Simulation summary

Compound	Space group	System	Theory	Remark	Highest optical phonon frequency at Γ [cm⁻¹]	observed
In2PAs	P-4m2	-	DFT-PBE	without LO-TO splitting	281	-
Hf6TiC7	R-3m, no. 166	-	SevenNet-0 (machine-learned potential)	without LO-TO splitting	675	-
TiWO4	Cmmm, no. 65	-	PET-MAD-S 1.6 (machine-learned potential)	without LO-TO splitting	693	-
ZrSi4CGe4	Cm	-	PET-MAD-S 1.6 (machine-learned potential)	without LO-TO splitting	742	-
Li4CoAuIn2	R3m	-	MACE-MPA-0 (machine-learned potential)	without LO-TO splitting	370	-
ordered CoRuGe0.5Si1.5	Pm, no. 6	-	SevenNet-l3i5 (machine-learned potential)	without LO-TO splitting	420	-
Ta6NbC7	Immm, no. 71	-	PET-OMat-S (machine-learned potential)	without LO-TO splitting	620	-
AgCuCl2	R3m	at 3 GPa	GFN1-xTB (tight binding)	without LO-TO splitting	284	-
Li2CuAs	Fm-3m	-	PET-MAD-S 1.6 (machine-learned potential)	without LO-TO splitting	391	-
Ca3Ag3P2Bi	P-6, no. 174	-	PET-OMat-S (machine-learned potential)	without LO-TO splitting	221	-
hcp Ru	P63/mmc	-1.6% biaxial strain in the (10-10) plane	EAM (force field)	without LO-TO splitting	295	-
Ag3Cu4Al3	P3m1	-	PET-MAD-S 1.6 (machine-learned potential)	without LO-TO splitting	317	-
PbSrZr2O6	Amm2, no. 38	-	MACE-MPA-0 (machine-learned potential)	without LO-TO splitting	731	-
tetragonal WSi2	I4/mmm, no. 139	-	DFT (LDA)	without LO-TO splitting	459	WSi2 (I4/mmm): highest zone-centre phonon 450 cm⁻¹ (film, Raman scattering)
MgO	Fm-3m	-	DFT (LDA)	without LO-TO splitting	416	highest zone-centre phonon 401 cm⁻¹ (rocksalt, powder, IR absorption)
CaAl2Si2	P-3m1, no. 164	+1% biaxial strain parallel to (0001)	DFT (r2SCAN)	without LO-TO splitting	374	-